TiSiC2 (#160) by HSE03 -> calculated smallest direct gap 2.018 eV
ordered Ga0.2Al0.8As (#160), (11-20) slab, 4.1 Å film by DFT-PBE -> calculated smallest direct gap 1.997 eV
MgZnO2 (Cm) by HSE06@PBE -> calculated smallest direct gap 3.712 eV; vs experimental value: MgZnO2 (alloy, P63mc): band gap 4.5 eV (film)
Ruddlesden–Popper LiLaTiO4, (100) slab, 7.5 Å film by DFT-PBE -> calculated smallest direct gap 2.999 eV
Cs2GeCl6 (Fm-3m), (111) surface, 17.7 Å film by hybrid DFT (HSE06) -> calculated smallest direct gap 3.634 eV
In3Al2NAs4 (R3m), (010) surface, 4.0 Å film by PBE+D4 -> calculated smallest direct gap 1.685 eV
silver thiophosphate (#31), (100) slab, 11.3 Å film by HSE06@PBE -> calculated smallest direct gap 2.925 eV; vs experimental value: bulk Ag3PS4 (Pmn21): band gap 2.43 eV (powder, diffuse reflectance)
ordered In0.5Al0.5Sb (#160), (11-20) slab, 9.1 Å film by SCAN -> calculated smallest direct gap 1.112 eV
CuPt-ordered Ga0.5Al0.5As by PBE+D3 -> calculated smallest direct gap 0.633 eV
rubidium sodium titanium fluoride (RbNaTiF6) (#216), (110) slab, 12.0 Å film by hybrid DFT (HSE06) -> calculated smallest direct gap 6.455 eV
Ca-Mg-Bi compound CaMg2Bi2 (#164), (11-20) slab, 4.7 Å film by DFT-PBEsol -> calculated smallest direct gap 1.228 eV
LuOF (R-3m), (0001) surface, 12.4 Å film by DFT (LDA) -> calculated smallest direct gap 4.836 eV